Formula  Space group  Case  Method  Remark  Result  experiment
talmessite (MgCa2H4As2O10)  -  -  LDA  -  hole effective mass (harmonic mean over directions) 3.211 m_e  -
rhombohedral Mo2Ti2C3  R3m, no. 160  -  PBE  -  mean atomic volume 11.5 Å³ per atom  -
Co2PtAl  Pmmm  +1.6% biaxial strain in the (100) plane, other dimensions held  PBE  -  magnetic moment 0.67 Bohr magnetons per atom  -
hexagonal Nb5HfN6  P-6m2, no. 187  -  vdW-DF2  -  formation energy per atom -1.33 eV per atom  -
hexagonal boron nitride  -  +1.5% biaxial strain in the (0001) plane  rev-vdW-DF2  -  energy relative to the unstrained structure 12.78 meV atom⁻¹; average in-plane normal stress (+ tensile, − compressive) 15.06 GPa  -
Mg2AsI  R3m  +3% uniaxial strain along [11-20]  PBEsol  -  energy relative to the unstrained structure 2.920 meV atom⁻¹; stress along the uniaxial loading direction (positive for tension) 0.992 GPa  -
tetragonal Co2SiGe  P4/mmm, no. 123  +2% uniaxial strain along [110]  PBEsol  -  magnetic moment 0.28 Bohr magnetons per atom  -
monoclinic SnSiO4  P2_1/c, no. 14  +1% uniaxial strain along [100]  PBEsol  -  electron effective mass m* 0.28 m_e  -
hexagonal LuHf  P-6m2, no. 187  on the lattice of HfZr  PBE  -  lowest optical phonon frequency at Γ (imaginary shown as negative) 73.56 cm⁻¹  -
ψ-In2Au3  -  -  SevenNet-0 (machine-learned potential)  -  mean atomic volume 22.3 Å³ per atom  -
trigonal silver bismuth diselenide (AgBiSe2)  P3m1, no. 156  on the lattice of AuBiSe2  PBE+D3(BJ)  -  density of states within about 0.2 eV of the Fermi energy 0.144 states/eV per atom  -
WMo3Te8  Pmm2  -1.6% biaxial strain in the (010) plane  r2SCAN+rVV10  doubtful  electron effective mass m* 0.43 m_e  -
tetragonal In4CuPd  I422, no. 97  -  MACE-MPA-0 (machine-learned potential)  -  lowest optical phonon frequency at Γ (imaginary shown as negative) 63.70 cm⁻¹  -
Y6ScGaN8  C2/m  -  SevenNet-l3i5 (machine-learned potential)  -  lowest optical phonon frequency at Γ (imaginary shown as negative) 24.53 cm⁻¹  -
orthorhombic SiGe  Amm2, no. 38  +2.4% biaxial strain in the (100) plane  r2SCAN  without LO-TO splitting  top zone-centre optical mode 443 cm⁻¹  Si0.5Ge0.5 (diamond-type random alloy, Fd-3m): highest zone-centre phonon 490 cm⁻¹ (film, 300 K, Raman scattering)
InGaO2  P4mm  -  rev-vdW-DF2  -  formation energy per atom -1.15 eV per atom  -
orthorhombic aluminum orthovanadate (AlVO4)  Cmmm, no. 65  -  GW (G0W0 from PBE)  -  computed direct band gap 1.377 eV  -
RbYOTe  Pmm2  -  PBEsol  -  bulk elastic modulus 29 GPa  -
Sc2As2SeS3Te2  -  two-dimensional crystal  PBEsol  -  avg. NN distance rNN 2.502 Å; geometric thickness (center to center of the outermost atoms) 6.637 Å; a-axis lattice constant 7.685 Å; cell parameter along the b axis 13.30 Å  -
rock-salt CaO  Fm-3m  -  rSCAN  -  bulk elastic modulus 119 GPa  bulk modulus 114.7 GPa (lime, single crystal, 298 K, adiabatic)
trigonal VTiZrN3  P3m1, no. 156  -2% biaxial strain in the (11-20) plane  r2SCAN  -  density of states within about 0.2 eV of the Fermi energy 0.479 states/eV per atom  -
monoclinic In2AlScN4  P2/m, no. 10  +2% biaxial strain in the (001) plane  PET-OMAD-S (machine-learned potential)  -  mean atomic volume 11.5 Å³ per atom  -
rhombohedral hafnium titanate (HfTiO4)  R-3m, no. 166  on the lattice of HfZrO4  r2SCAN  -  computed direct band gap 1.905 eV  -
trigonal Ga3InN3Sb  P3m1, no. 156  -  GFN1-xTB (tight binding)  -  mean atomic volume 15.6 Å³ per atom  -